First-principles data

triclinic ordered Ta0.25Nb0.75P in P1, No. 1, P1 order with 44% unlike pairs; MACE-MPA-0 (machine-learned potential); ΔE_f -0.95 eV atom⁻¹
Mg3ZnSe4 in Cmmm; SevenNet-0 (machine-learned potential); ΔE_f -1.01 eV atom⁻¹
monoclinic AlO6ScY2 in Cm, No. 8; r2SCAN (remark: doubtful: it includes the strain energy of another functional's geometry); ΔE_f -3.59 eV atom⁻¹
rhombohedral C2MoTa in R-3m, No. 166; SCAN (remark: doubtful: it includes the strain energy of another functional's geometry); ΔE_f -0.22 eV atom⁻¹
orthorhombic Al3AsP2 in Imm2, No. 44; PET-OMAD-S (machine-learned potential); ΔE_f -0.52 eV atom⁻¹
monoclinic AuO8SbW2 in P2, No. 3; LDA; ΔE_f -1.98 eV atom⁻¹
Se8Ta3Ti, freestanding sheet; PBE (remark: doubtful: it includes the strain energy of another functional's geometry); ΔE_f -0.85 eV atom⁻¹
lautite (AsCuS) in Pnma, No. 62; LDA; ΔE_f -0.24 eV atom⁻¹ [experimental value: formation enthalpy -64.11 kJ/mol, or -0.2215 eV/atom (298 K, EMF with Cu+ solid electrolyte)]
tetragonal MoO12Re3 in P4/mmm, No. 123; LDA (remark: doubtful: it includes the strain energy of another functional's geometry); ΔE_f -2.12 eV atom⁻¹
tetragonal O3SbTi in P4mm, No. 99; PBE (remark: doubtful: it includes the strain energy of another functional's geometry); ΔE_f -1.90 eV atom⁻¹
orthorhombic ordered Mg0.4Hg0.6Se0.2Te0.8 in Imm2, No. 44; PET-MAD-S 1.6 (machine-learned potential); ΔE_f -0.56 eV atom⁻¹
tetragonal O5RuW in I4mm, No. 107; LDA (remark: doubtful: it includes the strain energy of another functional's geometry); ΔE_f -1.65 eV atom⁻¹